First-principles data

| Formula | Space group | System | experimental value | Theory | Formation energy per atom [eV atom⁻¹] |
|---|---|---|---|---|---|
| Cu7Cr8SnO32 | P-1 | - | - | r2SCAN+U | -1.42 |
| BaAu2 | P6/mmm | - | - | DFT (r2SCAN) | -0.82 |
| PbHfO3 (lead hafnate) | R-3 | - | - | r2SCAN+rVV10 | -2.75 |
| Gd2ReO5 | P4/n | - | - | DFT (r2SCAN) | -3.02 |
| Y3SnC | Pm-3m | - | - | DFT (r2SCAN) | -0.78 |
| NdIn3Al8Sb12 | P1 | spin-paired calculation | - | HSEsol | -0.26 |
| HgZn3Te4 | Pmn21 | - | - | DFT (r2SCAN) | -0.47 |
| MgCl2·2H2O | C2/m | - | formation enthalpy = -1280 kJ/mol for MgH4(ClO)2 (298.15 K, solution calorimetry) | r2SCAN+rVV10 | -1.51 |